We ran PBE+U on GdFe2BC (space group #63) and found that its net magnetic moment μ is 1.05 μB per atom. When AlBN2 (space group #26) (uniaxial strain ∥ [100]: +1%) is calculated with CHGNet 0.3.0+D3(BJ) (machine-learned potential), the E_strain is 0.828 meV/atom and the uniaxial stress σ (positive in tension) is 3.386 GPa. When intermetallic EuCu12Zn (space group #226) is calculated with PBE+U, the E_f is -0.05 eV/atom. When Zn3SSe2 (space group Imm2) is calculated with PBEsol, the calculated bandgap is 1.23 eV. In the lab, unstrained Al2O3 (C2/m) shows a volume of 9.37 Å³/atom (diffraction). We ran rigid-ion Morse (force field) on theta-Al2O3 (-2% (001) biaxial strain) and found that its volume is 8.7 A^3/atom. When Ru2Ni (space group P4/nmm) is calculated with WC, the density of states N(E) averaged over approximately EF ± 0.2 eV is 1.290 states/eV per atom. When Li3Eu2NbC4 (space group C2/c) is calculated with PBE+U, the net magnetic moment μ is 0.00 μB per atom. When BaBiO3 (space group Pm-3m) is calculated with rev-vdW-DF2, the density of states N(E) averaged over approximately EF ± 0.2 eV is 0.163 states/eV per atom. We ran PBEsol+D3 on B8N5P3 (space group #156) and found that its density of states N(E) averaged over approximately EF ± 0.4 eV is 0.128 states/eV per atom. We ran PBEsol on ordered Sn0.2Si0.8C (space group #44) (-0.5% (001) biaxial strain) (remark: doubtful) and found that its low-frequency dielectric constant is 11.2. When ordered W0.25Mo0.75S0.75Te1.25 (space group #6) is calculated with rev-vdW-DF2, the shortest Mo–X distance (X in the first shell) is 2.417 Å and the first-shell Mo bond distance (max.) is 2.747 Å. When MgI2O6 (space group P3) (-1.6% biaxial strain in the (0001) plane) is calculated with PBE+D3(BJ), the strain component in the direction normal to (0001) is 2.128 %. We ran PBE on GeSi7 (space group P-43m) (+2% uniaxial strain along [111]) and found that its lowest ω_opt(Γ) (< 0 if imaginary) is 120.5 cm^-1. In the lab, AgNbO3 (phase not stated) shows a band gap of 2.7 eV. We ran HSE06@PBE on AgNbO3 (silver niobium oxide) (space group #148) and found that its calculated bandgap is 4.10 eV. We ran PBE on Na3NbO8 (space group I-42m) (remark: doubtful) and found that its directionally averaged hole effective mass (harmonic mean) is 5.771 mₑ. We ran vdW-DF-cx on Al4N3As (space group #156) and found that its calculated bandgap is 0.00 eV. In experiments on In2O3 (Ia-3), the electron mass is 0.3 m_e (crystalline). When bixbyite In2O3 is calculated with LDA, the average electron effective mass is 0.15 mₑ. We ran r2SCAN on HgCdSeTe (space group Pm) and found that its theoretical density is 6.681 g/cc and its avg. NN distance rNN is 2.722 Å. When intermetallic TiTaCo2 (space group #25) is calculated with PBE, the calculated bandgap is 0.00 eV. We ran PBE on ordered In0.5Al0.5P0.5As0.5 (space group #160) (+1% (0001) biaxial strain) and found that its calculated bandgap is 0.81 eV. We ran PBE on ZrTaF6 (space group Fm-3m) and found that its density of states N(E) averaged over approximately EF ± 0.2 eV is 0.874 states/eV per atom. We ran MACE-MPA-0 (machine-learned potential) on K3Mo2OBr10 (space group #139) and found that its c44 is 3.85 GPa. When HfTiZr2O8 (space group I-42m) (+1.5% biaxial strain in the (001) plane) is calculated with r2SCAN, the lowest ω_opt(Γ) (< 0 if imaginary) is 94.82 cm^-1, the ⟨ε∞⟩ is 5.181, the directionally averaged long-wavelength refractive index is 2.276 and the ne − no is -0.165. We ran PBE on KLaRu2O6 (potassium lanthanum ruthenium oxide) (space group #123) and found that its density of states N(E) averaged over approximately EF ± 0.2 eV is 0.703 states/eV per atom. When Cs2AuAsBr6 (space group #225) is calculated with PBEsol, the theoretical density is 5.363 g/cc, the avg. NN distance rNN is 2.899 Å, the lattice constant a is 10.80 Å and the mean bond length between the Br site and its 2 nearest neighbours is 2.700 Å. When rutile CrO2 (space group P42/mnm) (-2.4% biaxial strain in the (110) plane, other dimensions held) is calculated with PBE, the density of states N(E) averaged over approximately EF ± 0.2 eV is 0.224 states/eV per atom, the spin polarization near the Fermi level is 100 % and the maximum local spin moment is 2.217 μ_B. When ordered WSe1.5Te0.5 (space group #26) is calculated with PBE+D3(BJ) (remark: doubtful), the average electron effective mass is 0.45 mₑ. When TiSi3C4 (space group P3m1) is calculated with GFN1-xTB (tight binding), the lowest ω_opt(Γ) (< 0 if imaginary) is 107.9 cm^-1. Experimentally, TiCu (P4/nmm) has a formation enthalpy of -19.2 kJ/mol, or -0.0995 eV/atom (powder, high-temperature calorimetry). We ran vdW-DF-C09 on intermetallic TiCu (space group #156) (remark: doubtful: it includes the strain energy of another functional's geometry) and found that its E_f is 0.12 eV/atom. When antifluorite Be2C is calculated with HSE06, the calculated lowest direct bandgap is 5.125 eV. When Ta2NbV3N6 (space group P-6) (+1% biaxial strain in the (0001) plane) is calculated with PBEsol, the E_strain is 4.187 meV/atom and the average in-plane stress (σxx + σyy)/2 (tensile > 0) is 6.692 GPa. When intermetallic Hf2AgCd (space group #99) is calculated with PBE, the c13 is 83.19 GPa, the c33 is 118.8 GPa, the c44 is 68.06 GPa, the polycrystalline Poisson's ratio ν (Hill average) is 0.298, the longitudinal acoustic velocity (polycrystalline average) is 3.679 km s⁻¹ and the vt (polycrystal) is 1.972 km s⁻¹.